{"formula": "BaOsF₆", "sg": "R3̄, No. 148", "xc": "DFT-PBEsol", "total magnetic moment per atom [μB/atom]": 0.25}
{"formula": "CrTa₄VB₆", "sg": "P2/m, No. 10", "xc": "DFT-PBEsol", "Debye temperature from elastic constants [K]": 572.9}
{"formula": "Cr3Au7", "sg": "C2/m", "xc": "MACE-MPA-0 (machine-learned potential)", "remark": "not the ground state", "lowest zone-centre optic mode frequency (negative when imaginary) [1/cm]": 42.56}
{"formula": "TeAsI", "sg": "P3m1", "xc": "vdW-DF", "hole eff. mass (directional harmonic avg.) [m0]": 0.674}
{"formula": "Ti₅Ir", "sg": "Cmmm, No. 65", "xc": "HSE12+SOC", "density of states within about 0.2 eV of the Fermi energy [states/eV per atom]": 0.784}
{"formula": "AgCo₄Ni₃", "sg": "P3m1, No. 156", "case": "-2.25% biaxial strain in (0001), no Poisson relaxation", "xc": "DFT-HSE06", "remark": "doubtful: the run may have ended in a false, metastable or unconverged electronic or spin state", "density of states within about 0.2 eV of the Fermi energy [states/eV per atom]": 0.255, "spin polarization P close to the Fermi level [%]": -19.25, "maximum site-projected spin moment [Bohr magnetons]": 2.121}
{"formula": "LaPd", "sg": "Cmcm, No. 63", "xc": "DFT-r2SCAN", "density of states within about 0.2 eV of the Fermi energy [states/eV per atom]": 0.744, "⟨vF⟩ [10⁵ m/s]": 4.934}
{"formula": "HfTi₅Sn₄", "sg": "P4/m, No. 83", "case": "biaxially strained by +0.75% in the (001) plane", "xc": "MACE-MPA-0 (machine-learned potential)", "strain-induced change in total energy [meV/atom]": 0.917, "direction-averaged in-plane stress σip (positive for tension) [GPa]": 0.971}
{"formula": "Sc₉In₃N₂", "sg": "P3̄m1, No. 164", "xc": "DFT-PBEsol", "density of states within about 0.4 eV of the Fermi energy [states/eV per atom]": 0.786, "Hill-averaged shear modulus GH [GPa]": 62.25, "polycrystalline Young's modulus (Hill) [GPa]": 152.1, "single-crystal elastic constant C11 [GPa]": 182.2, "single-crystal elastic constant C12 [GPa]": 50.53, "single-crystal elastic constant C13 [GPa]": 41.81}
{"formula": "Sr2Ca2Sb2S", "sg": "I4/mmm", "xc": "DFT-r2SCAN", "volume per atom [A^3/atom]": 33.1}
{"formula": "Sr2HFBr2", "sg": "P-4m2", "case": "on the lattice of Ba2HFBr2", "xc": "DFT-PBEsol", "remark": "doubtful", "hole eff. mass (directional harmonic avg.) [m0]": 1.267}
{"formula": "A15 V₃Sb", "sg": "Pm3̄n, No. 223", "xc": "DFT-PBEsol", "volume per atom [A^3/atom]": 14.5, "measured": "volume 15.07 Å³/atom (diffraction)"}
{"formula": "Ti₈Co₃Cu", "sg": "C222, No. 21", "xc": "PET-OMat-S (machine-learned potential)", "bulk modulus K [GPa]": 128}
{"formula": "InSc₂Al₄N₇", "sg": "R3m, No. 160", "case": "biaxially strained by -1% in the (0001) plane", "xc": "PET-MAD-S 1.6 (machine-learned potential)", "volume per atom [A^3/atom]": 12.1}
{"formula": "Cu₃AsS₃Se", "sg": "Ama2, No. 40", "xc": "PET-OMat-S (machine-learned potential)", "Hill-averaged shear modulus GH [GPa]": 27.66, "polycrystalline Young's modulus (Hill) [GPa]": 73.34, "max. Γ phonon freq. (computed cell) [1/cm]": 309.3, "relative energy E_rel (reference: Cm ordering) [meV/atom]": 3.047, "νH": 0.326, "longitudinal sound velocity vl (polycrystalline) [km s⁻¹]": 4.769}
{"formula": "Pt₅Pd₂Zn", "sg": "I4/mmm, No. 139", "case": "+2.4% biaxial strain in (100), no Poisson relaxation", "xc": "DFT-r2SCAN", "average nearest-neighbor distance [Å]": 2.771, "minimum first-shell coordination distance d_min of Pt [Å]": 2.761, "longest Pt bond length in the first coordination shell [Å]": 2.917}
{"formula": "CsTaCl₃", "sg": "P6₃/mmc, No. 194", "xc": "DFT-r2SCAN", "remark": "doubtful: the cells may be in different spin or electronic states, so their differences needn't come from the stated change", "theoretical density [g/cc]": 5.040, "average nearest-neighbor distance [Å]": 2.762, "lattice constant a [Å]": 7.785, "c-axis length [Å]": 5.274}
{"formula": "TlZnSbBr₆", "sg": "P312, No. 149", "xc": "PET-OMAD-S (machine-learned potential)", "Hill-averaged shear modulus GH [GPa]": 5.29, "polycrystalline Young's modulus (Hill) [GPa]": 14.36, "single-crystal elastic constant C11 [GPa]": 33.12, "single-crystal elastic constant C12 [GPa]": 20.18, "single-crystal elastic constant C13 [GPa]": 14.30, "single-crystal elastic constant C33 [GPa]": 14.10}
{"formula": "MgTi₃Ir₄", "sg": "R3̄m, No. 166", "xc": "DFT-r2SCAN", "ΔEf [eV/atom]": -0.85}
{"formula": "Fe₅Si", "sg": "P3̄m1, No. 164", "case": "biaxially strained by -1% in the (0001) plane", "xc": "v2-sregTM", "density of states within about 0.2 eV of the Fermi energy [states/eV per atom]": 0.748, "spin polarization P close to the Fermi level [%]": -18.20, "maximum site-projected spin moment [Bohr magnetons]": 2.326}
{"formula": "Ba₂SrRuSe₆", "sg": "R3̄, No. 148", "xc": "DFT-PBEsol", "density of states within about 0.2 eV of the Fermi energy [states/eV per atom]": 0.850, "spin polarization P close to the Fermi level [%]": 12.74, "maximum site-projected spin moment [Bohr magnetons]": 1.103}
{"formula": "Zr₃Ni₄Ge₂Si₂", "sg": "Immm, No. 71", "case": "biaxially strained by +1% in the (010) plane", "xc": "r2SCAN-L", "density of states within about 0.4 eV of the Fermi energy [states/eV per atom]": 0.413}
{"formula": "carbon disulfide", "sg": "P4₂/mnm, No. 136", "case": "+2.25% biaxial strain in (001), no Poisson relaxation", "xc": "DFT (LDA)", "remark": "without LO-TO splitting", "highest-frequency Γ mode without LO–TO splitting [1/cm]": 1532, "measured": "unstrained CS2 (Cmce): highest zone-centre phonon 1530 cm⁻¹ (ATR infrared)"}
{"formula": "In4NP2As", "sg": "Pm", "case": "-1% biaxial strain in the (100) plane", "xc": "DFT-PBEsol", "strain-induced change in total energy [meV/atom]": 2.255, "direction-averaged in-plane stress σip (positive for tension) [GPa]": -1.496}